r2SCAN+rVV10 gives Ag2TeSe (Cm) a volume of 26.4 Å³ per atom. RPBE gives the (001) surface of La4RhAu3 (Pmm2) an adsorption energy of whole N2 in RPBE of -0.34 eV. HSE06 predicts that monoclinic N3ScY2 (C2/m) has a theoretical least direct gap of 1.59 eV, a density of 5.44 g/cm³ and an energy above competing phases of 56 meV/atom. r2SCAN predicts that rhombohedral N16NiPt7 (R-3) has a density of 12.45 g/cm³, an energy above competing phases of 375 meV/atom and a cohesive energy of 4.70 eV/atom. r2SCAN predicts that trigonal Sb2Se3 (P-31m) has a formation energy of -0.18 eV per atom. When Sb2Se3 (phase not stated) is measured, the formation enthalpy is -133 kJ/mol (298.15 K, derived from enthalpy of mixing at 935 K, liquid mixing calorimetry). r2SCAN predicts that CeIn2Bi (P4/mmm) has a density of 8.63 g/cm³, a cohesive energy of 3.34 eV/atom and a states at Fermi level of 0.65 per eV per atom. r2SCAN predicts that tetragonal Bi2KO6Sr (I-42m) has a net magnetic moment of 0.00 μB per atom. r2SCAN+rVV10 predicts that cubic PdZr2 (Fd-3m) has a density of 7.88 g/cm³, an energy above competing phases of 80 meV/atom, a cohesive energy of 5.88 eV/atom and a states at Fermi level of 1.23 per eV per atom. When PdZr2 (amorphous) is measured, the density is 7.97 g/cm³ (melt-spun metallic glass, nominal composition). r2SCAN, against HSE06's band edges predicts that Cl at an interstitial site in hexagonal BCa3O3Sb (P6_3/mmc) has a defect's acceptor level, above the valence-band top of 1.13 eV and a defect's deepest level, from the nearer band edge of 1.13 eV. r2SCAN gives the (100) facet of tetragonal CrRhTi2 (P4/mmm) a work function of 3.51 eV. HSE06+D3 gives wurtzite ClLi a volume of 19.3 Å³ per atom. As measured, ClLi (Fm-3m) has a volume of 17.00 Å³/atom (diffraction). r2SCAN gives the (01-12) facet of rhombohedral LiO6RuSr3 (R-3c) (remark: may be polar) a surface energy of 1.49 J/m². r2SCAN+U gives the (001) facet of Ruddlesden-Popper Cr2O7Sr3 an adsorption energy of NH3 on a metal or metalloid ion of -0.55 eV. r2SCAN gives ScPtSn (P-62c) a shear modulus of 61 GPa and a Young's modulus of 158 GPa. r2SCAN gives the (11-20) surface of MgTa2N3 (P63/mcm) an adsorption energy of O by r2SCAN of -3.044 eV. r2SCAN gives CeAu4Zn2 (I4/mmm) (remark: the magnetic order is undecided) a net magnetic moment of 0.00 μB per atom. HSE06 predicts that Y2MgS3 (P-3m1) has a theoretical band gap of 0.00 eV. r2SCAN predicts that CaTi(BO3)2 (R-3) has a bulk modulus of 132 GPa. r2SCAN+rVV10 predicts that trigonal Bi2Ge2Se5 (P-3m1) has a bulk modulus of 40 GPa. PBEsol predicts that orthorhombic LaSi (Cmcm) has a mean energy of a set of vacancies of 1.97 eV. r2SCAN predicts that the (01-15) surface of AgTaO3 (R-3c) has a surface energy of 0.98 J/m². r2SCAN predicts that the (112) facet of tetragonal AgBaInSn2 (I4mm) (remark: on the In side of (112), C next to In, H to Ba, In and Sn) has an energy of CH4's fragments side by side in r2SCAN of 1.09 eV. HSE06 gives tetragonal PtSe3Y4 (I4/mmm) a theoretical band gap of 0.00 eV. r2SCAN+rVV10 predicts that the (01-15) surface of Mg2TeSe (R3m) (remark: may be polar) has a surface energy of 0.67 J/m².